First-principles data

When RuNi3 (R-3m, #166) is calculated with r²SCAN, the net spin moment is 0.63 μ_B/atom.

When RuSi2 (Fm-3m, #225) (on the lattice of CoSi2) is calculated with LDA, the wavenumber of the lowest-lying optical phonon at the Brillouin zone centre (negative if imaginary) is 403.9 cm⁻¹.

We ran LDA on PtHfGe (F-43m, #216) (on the lattice of TiPtGe) and found that its wavenumber of the lowest-lying optical phonon at the Brillouin zone centre (negative if imaginary) is 212.0 cm⁻¹, its relative permittivity εr (electronic contribution, averaged over directions) is 15.26, its mean long-wavelength refractive index is 3.906 and its linear birefringence (e-ray index minus o-ray index) is 0.000.

We ran GGA-PBE on Al2CuRh (P4/mmm, #123) (+2% biaxial strain in the (001) plane, other dimensions held) and found that its density of states N(E) averaged over approximately EF ± 0.2 eV is 0.357 states/eV per atom, its average vF is 6.322 10⁵ m/s, its strain energy is 10.54 meV atom⁻¹ and its mean biaxial stress (tension positive) is 6.013 GPa.

We ran r²SCAN on alpha-lithium aluminate (R-3m, #166) (-1.5% uniaxial strain along [0001]) and found that its V/N is 7.9 Å³/atom. Experiment gives unstrained LiAlO2 (P41212) a volume of 10.52 Å³/atom (diffraction).

We ran PBE+D3(BJ) on ordered W0.5Mo0.5S2 (P-6m2, #187) (+1% uniaxial strain along [11-20]) (remark: doubtful) and found that its effective mass of electrons is 0.57 m0.

We ran revPBE on PdPtRb4C4 (P-3m1, #164) and found that its V/N is 28.3 Å³/atom.

We ran MACE-MPA-0 (machine-learned potential) on ZnHg2MgTe4 (Pmm2, #25) and found that its wavenumber of the lowest-lying optical phonon at the Brillouin zone centre (negative if imaginary) is 23.56 cm⁻¹.

When NiS (nickel(II) sulfide) (Cmc21, #36) is calculated with PET-OMat-S (machine-learned potential), the V/N is 15.8 Å³/atom. In the lab, NiS (R3m) shows a volume of 13.96 Å³/atom (diffraction).

We ran PET-MAD-S 1.6 (machine-learned potential) on Mo2WTaAs4 (Pmm2, #25) and found that its wavenumber of the lowest-lying optical phonon at the Brillouin zone centre (negative if imaginary) is 65.33 cm⁻¹.

When Cs4CdNi3F12 (R-3m) (+3.6% biaxial strain in the (0001) plane) is calculated with LAK, the net spin moment is 0.30 μ_B/atom.

We ran GGA-PBE on BaCaSb4O12 (P-31m) and found that its effective mass of electrons is 0.41 m0.

When Pd7Pt2Fe2Mn (Pmm2, #25) is calculated with PET-OMat-S (machine-learned potential), the wavenumber of the lowest-lying optical phonon at the Brillouin zone centre (negative if imaginary) is 68.75 cm⁻¹.

We ran PBE+D3(BJ) on wurtzite magnesium oxide and found that its calculated bandgap is 3.15 eV. Measurements on MgO (magnesia, Fm-3m) find a band gap of 7.8 eV.

We ran MACE-MPA-0 (machine-learned potential) on a two-dimensional (2D) nanosheet of ReWSSe3 (+3% biaxial strain in its plane) and found that its strain energy is 28.88 meV atom⁻¹ and its average in-plane stress (tensile positive) is 4.516 N/m.

We ran GGA-PBE on SnGeSi2O8 (P1, #1) (+1.5% uniaxial strain along [001], other dimensions held) (remark: doubtful) and found that its hole effective mass (harmonic mean over directions) is 6.217 m0.

When niccolite (nickel arsenide) (+2% biaxial strain in the (10-10) plane) is calculated with r²SCAN, the density of states N(E) averaged over approximately EF ± 0.2 eV is 0.500 states/eV per atom, the average vF is 5.962 10⁵ m/s, the strain energy is 6.655 meV atom⁻¹ and the mean biaxial stress (tension positive) is 3.749 GPa.

We ran GGA-PBEsol on Al2LuScO6 (P-3m1, #164) and found that its hole effective mass (harmonic mean over directions) is 1.122 m0.

When ordered Sn0.5Ge0.5S2 (P2/m, #10) is calculated with PBE+D3(BJ), the V/N is 20.9 Å³/atom.

We ran GGA-PBEsol on PtCo2Ir (I-4m2, #119) and found that its lattice parameter a is 3.666 Å, its c is 7.449 Å, its crystal density is 16.76 g/cm^3, its ⟨dNN⟩ is 2.592 Å, its minimum first-shell coordination distance d_min of Pt is 2.592 Å and its longest Pt–neighbour distance in the first coordination sphere is 2.613 Å.

We ran PET-OMAD-S+D3(BJ) (machine-learned potential) on InAgCl4 (C2/m, #12) (-0.75% biaxial strain in the (100) plane) and found that its V/N is 23.1 Å³/atom.

When L21 SnRh2Mn is calculated with PW91, the V/N is 15.7 Å³/atom. In the lab, it shows a volume of 15.20 Å³/atom (diffraction).

When ordered Cd0.25Hg0.75Te (P-4m2, #115) (+4.5% shear strain between [100] and [001]) is calculated with r2SCAN+D4, the strain energy is 3.899 meV atom⁻¹ and the shear stress component is 0.841 GPa.

When Zr2CaBaO6 (P4/mmm, #123) is calculated with GGA-PBEsol, the E_f is -3.33 eV atom⁻¹.